Computed values

formula, space group, case, theory, remark, result, experiment
ScTaO4, I41md, -, r2SCAN, without LO-TO splitting, highest optical phonon frequency at Γ 846 1/cm, -
In₂Ni₃Se₂ shandite, -, "(112̄0) plane strained biaxially by -2.25%, remaining dimensions unchanged", PBEsol, -, D(E) averaged from about 0.2 eV below to about 0.2 eV above EF 0.505 states/eV per atom; strain-induced change in total energy 11.60 meV atom⁻¹; half-trace of the in-plane stress tensor (compression negative) -5.351 GPa, -
Co₂MnMg, "P4/mmm, #123", "(001) plane strained biaxially by -2.25%, remaining dimensions unchanged", PBEsol, without LO-TO splitting, highest optical phonon frequency at Γ 330 1/cm, -
CaMgPtGe2, I-4m2, -, PBEsol, -, ΔEf -0.66 eV atom⁻¹, -
Au₅Os, "Cmmm, #65", -, mBEEF, -, ΔEf 0.46 eV atom⁻¹, -
Sc₂S, "P4/nmm, #129", -, PET-OMat-S (machine-learned potential), -, lowest optical phonon frequency at Γ (imaginary shown as negative) 91.02 1/cm, -
CaCd4Zn2, I4/mmm, -, WC, -, average volume per atom 19.9 Å³/atom, -
Hg₂Mg₂Ca, "I4/mmm, #139", -, PET-MAD-S 1.6 (machine-learned potential), -, ΔEf -0.38 eV atom⁻¹, -
Ba₂TlKBr₆, "R3, #146", -, PBEsol, -, second-order elastic constant C13 13.09 GPa; second-order elastic constant C33 15.16 GPa; second-order elastic constant C44 4.84 GPa; Hill-averaged Poisson ratio 0.386; longitudinal wave speed cL in a polycrystal 2.281 km s⁻¹; shear sound speed (polycrystalline) 0.984 km s⁻¹, -
HfNa₂Rb₂Te₄, "C222, #21", lattice fixed to that of Cs₂Na₂HfTe₄, evGW0@r²SCAN, -, theoretical band gap 3.92 eV, -
MgBaGeSe₄, "P4/nbm, #125", -, LDA, -, "theoretical direct gap Eg,dir 1.639 eV", -
L21 AlRu₂Nb, -, +0.8% uniaxial strain parallel to [001], SevenNet-0 (machine-learned potential), -, strain-induced change in total energy 0.406 meV atom⁻¹; σ_uniaxial (tensile > 0) 1.087 GPa, -
MgO, Fm-3m, +0.5% uniaxial strain along [111], PET-OMat-S (machine-learned potential), -, average volume per atom 9.7 Å³/atom, "unstrained MgO (Fm-3m): volume = 9.35 Å³/atom (300 K, diffraction)"
ZnMgSr₂, "P4mm, #99", -, r2SCAN, -, D(E) averaged from about 0.2 eV below to about 0.2 eV above EF 0.765 states/eV per atom; ⟨vF⟩ 4.157 10⁵ m/s; free-carrier plasma energy averaged over all directions 3.842 eV; intraband plasma energy for polarisation parallel to the basal plane 3.858 eV; Drude plasma frequency for light polarized along c 3.810 eV; (ρλ)_avg over directions 19.28 10⁻¹⁶ Ω m², -
Sc4AgAl3, I4/mmm, -, PET-OMat-S (machine-learned potential), doubtful: it relaxed to a cell whose proportions differ from the given one's by over 8%, average volume per atom 19.8 Å³/atom, -
AlGa₂ZnIr₂Ti₃, "Amm2, #38", -, PBEsol, -, ΔEf -0.63 eV atom⁻¹, -
CoC2N2S2, P-1, -, Hartree-Fock, -, largest atomic spin magnetic moment 0.927 μB, "CoC2N2S2 (C2/m): ordered moment = 3.018 μB (for Co, 1.5 K, powder neutron diffraction)"
FeMn₂CrSc₂, "C2/m, #12", -, EV93, doubtful, theoretical band gap 0.00 eV, -
NiCuTe, F-43m, -, LDA, -, average volume per atom 15.7 Å³/atom, -
chalcopyrite silver thiogallate, -, +1.5% uniaxial strain parallel to [001], PBEsol, -, average volume per atom 21.0 Å³/atom, unstrained AgGaS2 (I-42d): volume = 21.15 Å³/atom (diffraction)
hollandite titania, "I4/m, #87", -, PBEsol, -, lowest optical phonon frequency at Γ (imaginary shown as negative) 84.00 1/cm, -
Ir₃Fe, "I4/mmm, #139", -, OFR2, doubtful: it includes the strain energy of another functional's geometry, ΔEf -0.05 eV atom⁻¹, -
Ca₄PTe₂Cl, "I4/mmm, #139", -, BLYP, doubtful, hole conductivity effective mass (directional harmonic mean) 0.848 m0, -
LuAlNb2O8, Cm, -, PBEsol, -, average volume per atom 13.3 Å³/atom, -